Al2SiSe [I-42d], pressurized to 4 GPa / MACE-MPA-0 (machine-learned potential) / volume per atom 22.4 Å³/atom
Zn5Zr4Hf [P4/mmm], +0.8% [100] uniaxial strain / HSE / volume per atom 18.4 Å³/atom
β-cristobalite SiO2 [I-42d] / HSE / volume per atom 15.5 Å³/atom; vs experiment: SiO2 (P3221): volume = 12.55 Å³/atom (diffraction)
SnSrO3 [Imma], +1.2% [010] uniaxial strain / rigid-ion Morse (force field) / volume per atom 13.5 Å³/atom; vs experiment: unstrained SnSrO3 (Pnma): volume = 13.07 Å³/atom (diffraction)
C3I3As3 [R-3c], at 3 GPa / r2SCAN+D3(BJ) / volume per atom 25.5 Å³/atom
C4H4N2O3 [P-1], at 3 GPa / HSE06+D3 / volume per atom 8.0 Å³/atom; vs experiment: C4H4N2O3 (P-1) at ambient pressure: volume = 9.08 Å³/atom (150 K, diffraction)
BiSbSeTe2 [C2], pressurized to 1 GPa / PET-OMAD-S (machine-learned potential) / volume per atom 29.0 Å³/atom
Ga3Se2S [P3m1], -0.75% biaxial strain in the (0001) plane / HSE06+D3 / volume per atom 23.8 Å³/atom
GaLiSe2 [I-42d] / GGA-PBEsol / volume per atom 23.0 Å³/atom; vs experiment: GaLiSe2 (Pna21): volume = 22.98 Å³/atom (diffraction)
Pb2ZrCaO6 [P4mm] / SCAN / volume per atom 14.9 Å³/atom
ZnSnPb5Se7 [R3m], pressurized to 1.5 GPa / GFN1-xTB (tight binding) / volume per atom 24.4 Å³/atom
FeMn2As [F-43m] / GGA-PBEsol / volume per atom 11.2 Å³/atom
HgO [P3221], biaxially strained by +0.75% in the (10-10) plane / rev-vdW-DF2 / volume per atom 16.8 Å³/atom; vs experiment: unstrained HgO (Imm2): volume = 16.13 Å³/atom (diffraction)
SnHgAg2S2Se2 [Cm] / GGA-PBEsol / volume per atom 25.6 Å³/atom
SiGe7 [P-4m2], +3% [001] uniaxial strain / Tersoff (force field) / volume per atom 22.6 Å³/atom
IrCaO3 [P6322], biaxially strained by +1.5% in the (0001) plane / HSE / volume per atom 13.8 Å³/atom; vs experiment: unstrained IrCaO3 (Cmcm): volume = 11.31 Å³/atom (205 K, diffraction)
Cu2CdGeSe2Te2 [C2], -0.8% biaxial strain in the (010) plane / GGA-PBEsol / volume per atom 25.1 Å³/atom
CaCdPH [P63mc], -1% biaxial strain in the (0001) plane / PET-OMat-S (machine-learned potential) / volume per atom 19.1 Å³/atom
Cu3Ag3Sn2In2 [Pm] / HSE / volume per atom 19.1 Å³/atom
Zr5Al2C3 [R-3m] / LDA / volume per atom 15.8 Å³/atom
TaCoNi2 [Amm2], +3% biaxial strain in the (001) plane / TM / volume per atom 12.2 Å³/atom
HgSnBi2 [Fm-3m] / GGA-PBEsol / volume per atom 27.6 Å³/atom
LaZnGe [P63/mmc] / WC / volume per atom 22.4 Å³/atom
Mo3Nb2Ti [Cmmm], biaxially strained by +0.75% in the (010) plane / PET-MAD-S 1.6 (machine-learned potential) / volume per atom 16.7 Å³/atom